First-principles data

At the PET-OMat-S (machine-learned potential) level, Cu$_2$O$_3$Sr [Cmmm] (at 3 GPa) shows a volume of 13.2 A^3/atom.
At the GGA-PBE level, LaO$_6$RbZr$_2$ [Amm2] shows a volume of 14.7 A^3/atom.
At the GGA-PBE level, Zn4ZrSb2As2 [P4/mmm] (+3% biaxial strain in the (001) plane) shows a volume of 23.9 A^3/atom.
In the lab, SiO2 (P42/mnm) shows an optical gap of 8.75 eV (single crystal, 290 K, optical absorption threshold). At the SCAN level, SiO2 [Pna21] shows a calculated direct band gap of 6.187 eV.
At the GGA-PBE level, ordered Na$_{0.75}$Li$_{0.25}$Cl [P$\bar{4}$3m] shows a bulk elastic modulus of 18 GPa.
At the rigid-ion Morse (force field) level, BaSrO2 [R-3m] (P2/m order) shows an energy difference ΔE with respect to the R$\bar{3}$m ordered configuration of 0.000 meV atom⁻¹.
As measured, unstrained Se (P3221) has a smallest direct gap of 1.95 eV (at an unstated temperature). According to HSE06@PBE, Se [P3121] (+1.5% biaxial strain in the (0001) plane) has a calculated direct band gap of 1.270 eV.
At the PBE+D3(BJ) level, 2H-S$_2$Sn (+1.6% biaxial strain in the (0001) plane, other dimensions held) shows a hole effective mass (harmonic mean over directions) of 0.470 m0, an E$_{strained}$ − E$_{unstrained}$ of 5.492 meV atom⁻¹ and an average in-plane stress (tensile positive) of 2.353 GPa.